First-principles data

CHCHCHCCH(ads) → CHCHCCH(ads) + CH(ads) on hexagonal MoSi2(10-11) (Si termination) by harmonic transition-state theory on rev-vdW-DF2 (remark: this method missed its lab check on barriers) => log10 k_fwd (s⁻¹) at 200 °C -0.5, log10 k_fwd (s⁻¹) at 300 °C 2.0, log10 k_fwd (s⁻¹) at 400 °C 3.6, log10 kb (s⁻¹ per site, unit coverages) at 300 °C 0.2
the aqueous cleavage of the Si-B bond of SiH2(OH)-BH3⁻ (a cluster model of boron-doped silicon) by F⁻, 3 further explicit waters, etchant at 1 mol/L, direct path with no adduct by DLPNO-CCSD(T)/CBS//B3LYP-D4 plus ωB97M-V/SMD solvation (remark: this method missed its lab check; the change with temperature is unreliable; continuum solvation is poor at so high a charge) => decadic logarithm of the Eyring–Polanyi rate per bond in s⁻¹ at 80 °C with etchant at 1 mol dm⁻³ -12.8
the gas-phase dissociative ionization e⁻ + Cu(acac)2 → Cu(acac)⁺ + acac + 2 e⁻, acac: acetylacetonato by r2SCAN-D4//ωB97X-D3(BJ) (remark: not checked against measurements) => thermodynamic threshold energy at 0 K 10.72 eV
Si, monovacancy paired with interstitial hydrogen (Vac_Si–H_i), charge -1, spin 1, about C3v symmetry, nucleus: Si with 4 Si at 2.36 to 2.37 Å, 3.98 Å from the atom with the most spin, mean of 6 alike by HSE06 (remark: the ground state is unsure) => local spin population from Voronoi analysis 0.032 electrons, s-orbital spin population in the atom's PAW sphere 0.003 electrons, site-projected net spin of p character (PAW sphere) 0.011 electrons, atomic d spin population ρd (PAW sphere) 0.001 electrons
gas-phase reaction Al(C2H5)2I → AlH(C2H5)I + C2H4 by r2SCAN-D4//PBE0-D3(BJ) (remark: the same calculation in ωB97M-V missed its lab check) => reaction enthalpy at 298 K 132.0 kJ/mol
gaseous GaMe2(nPr), name: dimethyl(propyl)gallium by ωB97M-V//ωB97X-D3(BJ) (remark: the ion is at best metastable) => RMS radius of the excess-electron orbital in the relaxed anion 2.4 angstrom
formation of Al(C2H5)2* and C2H5* from Al(C2H5)3* on the Al/Sc-terminated (111) facet of Al3Sc already carrying 10.3 Sc adatoms per nm², simulation cell of 1.16 nm² in the surface plane by rev-vdW-DF2 (remark: this method missed its lab check on clean surfaces' barriers; the surface itself rearranges; the saddle has no imaginary mode on a rigid slab; the program warned about an electronic state) => reaction barrier measured from the adsorbed reactant 0.65 eV
reactant complex for HfI4 + cyclo[NHSiH2NHSiH2] → Hf(NHSiH2NHSiH2I)I3 in the gas phase, singlet; second reactant: a molecular model of a silazane ring of two Si; surface modeled: silicon nitride by ωB97X-D3(BJ) => q_Hirshfeld (first reactant fragment) -0.12 e
Ge(110), with one H on each top Ge atom, etch step (*Ge)(*GeH)2GeH + HF(g) → (*Ge)(*GeH)GeHF + *GeH2 (HF breaking the Ge-Ge chain bond), 1.36 nm² cell by HSE06-D3(BJ)//r2SCAN+rVV10 (remark: not checked against measurements) => energy of adsorption before reaction (negative = favourable) -0.15 eV, energy of the product state with respect to the non-interacting reactants 0.70 eV
low-density a-InGaZnO4 (ρ = 4.75 g/cm³), O atom (neighbours Zn at 1.84 Å (which has 3 O), Zn at 1.90 Å (4 O), In at 2.07 Å (6 O)), sample 3, generated by quenching, no defect introduced by r2SCAN ΔSCF (remark: not checked against measurements; a learned potential made the glass) => ΔBE(O 1s) relative to the O mean in the defect-free film -0.27 eV
(Li, Nb)-codoped w-GaN with Li on 16.7% and Nb on 16.7% of cation sites, cell and ions relaxed to zero stress, single Ga32Li8Nb8N48 SQS cell by r2SCAN+rVV10 (remark: not checked against measurements) => cell parameter a 3.255 angstrom, cell parameter c 5.125 angstrom
4H-SiC, hydrogen incorporated on the carbon sublattice (H_C), site 2a, first coordination shell 4 × Si, average site–Si distance 1.89 Å by HSE06 => luminescence band width at 300 K for capture of a hole by the defect with charge 0 0.45 eV
amorphous Ta2O5 network, reaction Ta-O + H2 → Ta-H + H-O of one molecule with one Ta-O bond, at one typical 2.02 Å bond of the attacked TaO6 unit, leaving O shared by 2 Ta with a bond angle of 167°, product-state values by r2SCAN+rVV10 (remark: a learned potential made the glass; other bonds change too; reducing the cations instead may be far more favourable; the attacked bond doesn't fully break) => atoms-in-molecules (AIM) charge on the Ta undergoing attack 2.92 e, Bader charge on the leaving O atom -1.24 e, Bader charge of the molecule's attacking hydrogen -0.44 e, Bader effective charge of the H atom that undergoes transfer 0.65 e
Al(C2H5)2F/γ-TiAl(110) (Al-terminated) by detailed balance with unit sticking on optB88-vdW//rev-vdW-DF2 (remark: the same calculation in rev-vdW-DF2 missed its lab check on binding energies) => base-10 logarithm of the desorption rate constant in s⁻¹ at 200 °C 2.2, base-10 logarithm of the desorption rate constant in s⁻¹ at 300 °C 5.0, base-10 logarithm of the desorption rate constant in s⁻¹ at 400 °C 7.0
gas-phase dipolar dissociation e⁻ + CH2FCHF2 → CHF2⁻ + CH2F⁺ + e⁻, parent molecule: 1,1,2-trifluoroethane by ωB97M-V//ωB97X-D3(BJ) (remark: not checked against measurements) => thermodynamic threshold energy at 0 K 12.20 eV
Ge-Ge bond cleavage by F⁻ in the germanium cluster model Ge(GeH3)(OH)2-GeH3 in water, 3 additional explicit water molecules, 1 M etchant, direct pathway without adduct formation by PBE0-D3(BJ)/SMD//B3LYP-D4 (remark: this method missed its lab check; the change with temperature is unreliable; ωB97M-V's barriers for Ge and SiGe are far above those from measured etch rates) => decadic logarithm of the Eyring–Polanyi rate per bond in s⁻¹ at 80 °C with etchant at 1 mol dm⁻³ -5.8
thermal atomic layer deposition of WSi2 from W(CO)6 followed by SiH2I2 on the Si-terminated (112) surface of tetragonal WSi2, doses: 10 Pa for 2 s then 100 Pa for 10 s, with 5 s purges by a mean-field microkinetic model on rev-vdW-DF2 (worse than guessing on published processes) (remark: this model missed its lab check; growth from the precursor alone may be false; the model has no sink for the precursor's carbon, so any that stays limits growth; saturation is unsure, as dense layers rebuild the surface; unlimited, CVD-like growth from an endless supply of gas, off the film's composition) => net Si deposition per ALD cycle at 400 °C 5.9 atoms/nm², net W deposition per ALD cycle at 400 °C 28 atoms/nm²
free-standing (110) slab of monoclinic (P21/c) ZrO2 with 3 cation layers, without adsorbed species by r2SCAN+rVV10 (remark: not checked against measurements) => abs. IP polar displacement, cations vs. anions, film center 0.064 angstrom, abs. OOP polar displacement, cations vs. anions, film center 0.090 angstrom
freestanding MoS2 monolayer with adsorbed HCHO, 0.72 intact molecules per nm² by HSE06-D3//r2SCAN+rVV10 (remark: not checked against measurements) => Ead (negative values indicate attraction to the surface) -0.23 eV
alpha-SnO (space group P4/nmm), interstitial silver (Ag_i), each chemical potential set to the energy per atom of the pure element by r2SCAN+rVV10 with HSE06 band edges (remark: an unsure finite-size correction; a lower state may be missing; not checked against measurements) => formation energy (EF = Eg/2) 2.23 eV, ground-state defect charge for EF − EV = Eg/2 1 e
full-Heusler LuPd2Sn by r²SCAN => unit-cell edge length a 6.666 angstrom [measured: a = 6.645 Å (diffraction)]
gaseous HfCl4(OH2), name: aquatetrachlorohafnium by ωB97M-V//ωB97X-D3(BJ) (remark: not checked against measurements) => ionisation energy (vertical) 11.28 eV, adiabatic ionization energy 10.20 eV, vertical electron affinity (VEA) 0.42 eV, adiabatic electron affinity (EA_a) 0.96 eV, vertical photodetachment energy of the anion 2.01 eV
(Zn, Hf)-codoped w-GaN with Zn on 25% and Hf on 25% of cation sites, cell and ions relaxed to zero stress, single Ga24Zn12Hf12N48 SQS cell by PBEsol (remark: the same calculation in r2SCAN+rVV10 missed its lab check) => basal-plane high-frequency permittivity ε∞,11, 3 ∥ c 6.73, ion-clamped dielectric constant parallel to c 6.96
BaPtSi3 (space group I4mm), r2SCAN-optimized geometry by PBEsol => mean Fermi velocity vF 7.05 ×10⁵ m/s
amorphous Si3N4 with surface densities of 4.3 NH2 and 4.3 NH per nm², bis(ethylcyclopentadienyl)ruthenium adsorbed on a full inhibitor layer of butanal (bound by butanal → C4H8O*; 0.9 per nm²), 1.16 nm² supercell, gas pressure 10 Pa by transition-state theory on HSE06-D3(BJ)//r2SCAN+rVV10 (remark: not checked against measurements; one patch of a glass that a learned potential made; the slab has a lower form; with estimated vibrations) => log10(equilibrium coverage) of the molecularly adsorbed species at 250 °C, as a fraction of sites and with reactions neglected -3.8
gaseous Cu(hfac), name: (hexafluoroacetylacetonato)copper by binary-encounter-Bethe (BEB) theory on Hartree-Fock orbitals with an ωB97M-V threshold (remark: not checked against measurements; its ionization threshold is unsure; Hartree-Fock's electronic state may differ from DFT's) => total electron-impact ionization cross section Q_ion(70 eV) 16.4 Å², total electron-impact ionization cross section Q_ion(100 eV) 17.7 Å², total electron-impact ionization cross section Q_ion(200 eV) 16.7 Å², total electron-impact ionization cross section Q_ion(500 eV) 11.3 Å², total electron-impact ionization cross section Q_ion(1000 eV) 7.33 Å²
reaction Co(CO)4(gas) + 2 SiH4(gas) ⟶ CoSi2(solid) + 4 CO(gas) + 4 H2(gas) by RPBE//rev-vdW-DF2 (remark: this method missed its lab check, putting depositions too far uphill) => reaction energy (electronic) 0.94 eV, Gibbs reaction energy at 200 °C, all gases at 1 bar each -2.15 eV, Gibbs reaction energy at 300 °C, all gases at 1 bar each -2.73 eV, Gibbs reaction energy at 400 °C, all gases at 1 bar each -3.31 eV
P-4m2 phase of Si3Ge in which arsenic substitutes for 4.17% of the silicon atoms (1.5×10²¹ dopants per cm³), ordered alloy, periodic array of neutral dopants, site beside 2 Si and 2 Ge, at the undoped r2SCAN lattice, site symmetry mm2, no spin-orbit coupling by r²SCAN (remark: not checked against measurements; another form is close in energy, and other methods may prefer it) => energy of the conduction valley at 0.33 of the way from Γ to Z relative to the band edge (undoped host) 0.189 eV, change on doping in the energy of the conduction valley at 0.33 of the way from Γ to Z relative to the band edge -0.046 eV
initially clean Ni(111) after adsorption of 9.6 Cl atoms per nm², removal of one surface atom as NiCl2(g), lateral cell area of 0.62 nm² by r2SCAN+rVV10 (remark: not checked against measurements; an upper bound; its electronic state is in doubt) => ΔE_removal at the most favorable site found, with any ligands drawn from the surface 1.97 eV
gas-phase reaction C6H5NH2 + Si(OCH3)(OSiH3)3 → Si(OH)(OSiH3)3 + C6H5NHCH3, second reactant: a molecular model of a methoxy group; surface modeled: silica by transition-state theory with Eckart tunneling on ωB97M-V//ωB97X-D3(BJ) (remark: not checked against measurements) => log₁₀ reaction probability per collision (100 °C, high-pressure limit) -45.4, log₁₀ reaction probability per collision (200 °C, high-pressure limit) -37.4, log₁₀ reaction probability per collision (300 °C, high-pressure limit) -32.1, log₁₀ reaction probability per collision (400 °C, high-pressure limit) -28.4
ZrO2:Ca (Pca2₁, 3.12% cation-site substitution, 1.56% of O sites vacant for charge balance), biaxially strained (+1%) (111) film, single Zr31CaO63 SQS, coherent polarization reversal through the tetragonal structure by PBEsol (remark: the same calculation in r2SCAN+rVV10 missed its lab check; real films switch at far lower fields) => intrinsic Ec from the steepest slope of the path (forward) 7.4 MV/cm, ideal coercive field from the steepest point of the switching energy profile, backward 5.2 MV/cm
atomic C adsorbed on Mo/N-terminated β-Mo2N(001) by rev-vdW-DF2 => nearest surface Mo distance from adsorbate C 2.09 angstrom